Simulation summary

crystal; symmetry; system; method; remark; result; experiment
Sr2ZrIrO6; P4/mmm; -; GGA-PBE; -; "calculated density 6.747 g/cm3; average nearest-neighbor distance 2.191 Å; cell parameter a 4.088 Å; c-axis lattice parameter 8.169 Å; ⟨d_NN⟩ (Ir site, 6-fold coordination) 2.030 Å"; -
TaZn3; Pm-3m; -; GGA-PBEsol; -; "calculated density 10.81 g/cm3; average nearest-neighbor distance 2.736 Å; cell parameter a 3.870 Å; ⟨d_NN⟩ (Ta site, 12-fold coordination) 2.736 Å"; -
MoHg7; Fm-3m; -; GGA-PBEsol; -; "calculated density 15.25 g/cm3; average nearest-neighbor distance 3.068 Å; cell parameter a 8.678 Å; ⟨d_NN⟩ (Hg site, 12-fold coordination) 3.068 Å"; -
Bi2LiNaO6; R3; -; GGA-PBE; -; "calculated density 6.185 g/cm3; average nearest-neighbor distance 2.115 Å; cell parameter a 5.610 Å; c-axis lattice parameter 16.07 Å; average distance from the Bi site to its first coordination shell 2.135 Å"; -
Ge2Ni2Sr; I4/mmm; -; GGA-PBE; -; "calculated density 6.370 g/cm3; average nearest-neighbor distance 2.569 Å; cell parameter a 4.199 Å; c-axis lattice parameter 10.36 Å; ⟨d_NN⟩ (Sr site, 16-fold coordination) 3.321 Å"; a = 4.181, c = 10.251 Å (powder XRD)
WSn3Se8; P-3m1; -; rVV10; -; "calculated density 6.307 g/cm3; average nearest-neighbor distance 2.726 Å; cell parameter a 3.813 Å; c-axis lattice parameter 24.50 Å; ⟨d_NN⟩ (W site, 6-fold coordination) 2.653 Å"; -
CdF8Zn3; Pm-3m; -; GGA-PBE; -; "calculated density 5.465 g/cm3; average nearest-neighbor distance 2.234 Å; cell parameter a 5.192 Å; ⟨d_NN⟩ (Zn site, 8-fold coordination) 2.226 Å"; -
Fe2NiRu; P4/mmm; -; GGA-PBE; not the ground state; "calculated density 9.220 g/cm3; average nearest-neighbor distance 2.504 Å; cell parameter a 3.001 Å; c-axis lattice parameter 10.86 Å; ⟨d_NN⟩ (Ru site, 14-fold coordination) 2.727 Å"; -
AlGaO3; R32; -; GGA-PBE; -; "calculated density 5.111 g/cm3; average nearest-neighbor distance 1.913 Å; cell parameter a 4.937 Å; c-axis lattice parameter 13.36 Å; ⟨d_NN⟩ (Ga site, 6-fold coordination) 2.020 Å"; -
Al4BGa3N8; Pm; -; GGA-PBE; -; "calculated density 4.367 g/cm3; average nearest-neighbor distance 1.826 Å; cell parameter a 5.371 Å; cell parameter along the b axis 3.111 Å; c-axis lattice parameter 10.01 Å; conventional-cell β 90.42 degrees"; -
TaMo3S2Te6; P-6m2; -; rev-vdW-DF2; -; "calculated density 7.600 g/cm3; average nearest-neighbor distance 2.653 Å; cell parameter a 3.461 Å; c-axis lattice parameter 27.35 Å; ⟨d_NN⟩ (Ta site, 6-fold coordination) 2.785 Å"; -
Si3TiVZr; Amm2; -; GGA-PBEsol; -; "calculated density 5.016 g/cm3; average nearest-neighbor distance 2.608 Å; cell parameter a 3.626 Å; cell parameter along the b axis 3.716 Å; c-axis lattice parameter 13.48 Å; ⟨d_NN⟩ (V site, 12-fold coordination) 2.719 Å"; -
N3Sc2Y; C2/m; C2/m order with 44% unlike pairs; GGA-PBE; -; "calculated density 4.882 g/cm3; average nearest-neighbor distance 2.289 Å; cell parameter a 17.06 Å; cell parameter along the b axis 3.284 Å; c-axis lattice parameter 5.689 Å; conventional-cell β 109.5 degrees"; -
HgSe4Sn2Zn; P4/nmm; -; rVV10; -; "calculated density 6.024 g/cm3; average nearest-neighbor distance 2.743 Å; cell parameter a 5.288 Å; c-axis lattice parameter 16.15 Å; ⟨d_NN⟩ (Se site, 4-fold coordination) 2.803 Å"; -
ReSe4V; P-6m2; -; PBE+D3(BJ); -; "calculated density 8.053 g/cm3; average nearest-neighbor distance 2.495 Å; cell parameter a 3.297 Å; c-axis lattice parameter 12.12 Å; ⟨d_NN⟩ (V site, 6-fold coordination) 2.471 Å"; -
KFeHf2O6; Pmmm; -; GGA-PBEsol; -; "calculated density 6.512 g/cm3; average nearest-neighbor distance 2.031 Å; cell parameter a 4.014 Å; cell parameter along the b axis 4.037 Å; c-axis lattice parameter 8.622 Å; ⟨d_NN⟩ (Fe site, 12-fold coordination) 2.882 Å"; -
Bi2I2NbSb; P-6m2; -; PBE+D3(BJ); -; "calculated density 8.633 g/cm3; average nearest-neighbor distance 3.068 Å; cell parameter a 3.621 Å; c-axis lattice parameter 15.02 Å; ⟨d_NN⟩ (Nb site, 6-fold coordination) 2.969 Å"; -
Si7Sn; R3; -; GGA-PBE; -; "calculated density 3.287 g/cm3; average nearest-neighbor distance 2.388 Å; cell parameter a 9.735 Å; c-axis lattice parameter 5.823 Å; ⟨d_NN⟩ (Sn site, 4-fold coordination) 2.628 Å"; -
HgNd2O6Sn; P4/mmm; -; GGA-PBEsol; -; "calculated density 8.186 g/cm3; average nearest-neighbor distance 2.196 Å; cell parameter a 4.090 Å; c-axis lattice parameter 8.533 Å; ⟨d_NN⟩ (Sn site, 2-fold coordination) 1.977 Å"; -
bcc silver; -; -; GGA-PBE; -; "calculated density 9.929 g/cm3; average nearest-neighbor distance 2.862 Å; cell parameter a 3.304 Å; ⟨d_NN⟩ (Ag site, 8-fold coordination) 2.862 Å"; Ag (phase not stated): density = 10.5 g/cm³ (293 K, cubic)
BaInKP2; P-4m2; -; GGA-PBEsol; -; "calculated density 3.125 g/cm3; average nearest-neighbor distance 3.022 Å; cell parameter a 5.013 Å; c-axis lattice parameter 7.470 Å; ⟨d_NN⟩ (K site, 6-fold coordination) 3.463 Å"; -
AuBr4Cs2; I4/mmm; -; GGA-PBEsol; -; "calculated density 5.101 g/cm3; average nearest-neighbor distance 2.926 Å; cell parameter a 5.451 Å; c-axis lattice parameter 17.14 Å; average distance from the Br site to its first coordination shell 2.686 Å"; -
C15 HfNi2; Fd-3m; -; GGA-PBE; -; "calculated density 11.85 g/cm3; average nearest-neighbor distance 2.588 Å; cell parameter a 6.922 Å; ⟨d_NN⟩ (Hf site, 16-fold coordination) 2.902 Å"; a = 6.906 Å (diffraction)
MoCrAs4; P2; -; GGA-PBEsol; -; "calculated density 7.079 g/cm3; average nearest-neighbor distance 2.480 Å; cell parameter a 5.526 Å; cell parameter along the b axis 2.985 Å; c-axis lattice parameter 6.365 Å; conventional-cell β 90.06 degrees"; -
BeCd3SeTe4Zn; C222; -; r²SCAN; -; "calculated density 5.565 g/cm3; average nearest-neighbor distance 2.596 Å; cell parameter a 6.167 Å; cell parameter along the b axis 31.41 Å; c-axis lattice parameter 6.169 Å; ⟨d_NN⟩ (Be site, 4-fold coordination) 2.494 Å"; -
Al2Ta; P6222; -; GGA-PBEsol; -; "calculated density 7.894 g/cm3; average nearest-neighbor distance 2.705 Å; cell parameter a 4.974 Å; c-axis lattice parameter 6.920 Å; ⟨d_NN⟩ (Al site, 10-fold coordination) 2.813 Å"; -
CrNbO6PbSr; F-43m; -1.5% biaxial strain in the (001) plane; GGA-PBE; -; "calculated density 7.180 g/cm3; average nearest-neighbor distance 2.129 Å; d_min(Pb–first shell) 2.774 Å; maximum distance from Pb to its first-shell neighbors 2.810 Å; strain along the (001) plane normal 1.084 %"; -
O6PbSr2Ti; P4/mmm; -; GGA-PBE; -; "calculated density 6.263 g/cm3; average nearest-neighbor distance 2.162 Å; cell parameter a 4.125 Å; c-axis lattice parameter 8.199 Å; ⟨d_NN⟩ (Pb site, 6-fold coordination) 2.107 Å"; -
zinc blende vanadium nitride; F-43m; -; GGA-PBE; not the ground state; "calculated density 4.925 g/cm3; average nearest-neighbor distance 1.923 Å; cell parameter a 4.441 Å; minimum distance from V to any other atom 1.923 Å"; VN (phase not stated): density = 6.13 g/cm³ (cubic)
Pd8In3Sn; P-6m2; -; GGA-PBE; -; "calculated density 10.59 g/cm3; average nearest-neighbor distance 2.707 Å; cell parameter a 4.573 Å; c-axis lattice parameter 11.38 Å; ⟨d_NN⟩ (Sn site, 11-fold coordination) 2.863 Å"; -
GeRu3; Pm-3m; -; GGA-PBEsol; -; "calculated density 11.47 g/cm3; average nearest-neighbor distance 2.680 Å; cell parameter a 3.789 Å; ⟨d_NN⟩ (Ru site, 12-fold coordination) 2.680 Å"; -
AgCoCuNb; Pmmm; -; GGA-PBEsol; -; "calculated density 9.679 g/cm3; average nearest-neighbor distance 2.521 Å; cell parameter a 3.066 Å; cell parameter along the b axis 4.003 Å; c-axis lattice parameter 4.519 Å; ⟨d_NN⟩ (Cu site, 12-fold coordination) 2.757 Å"; -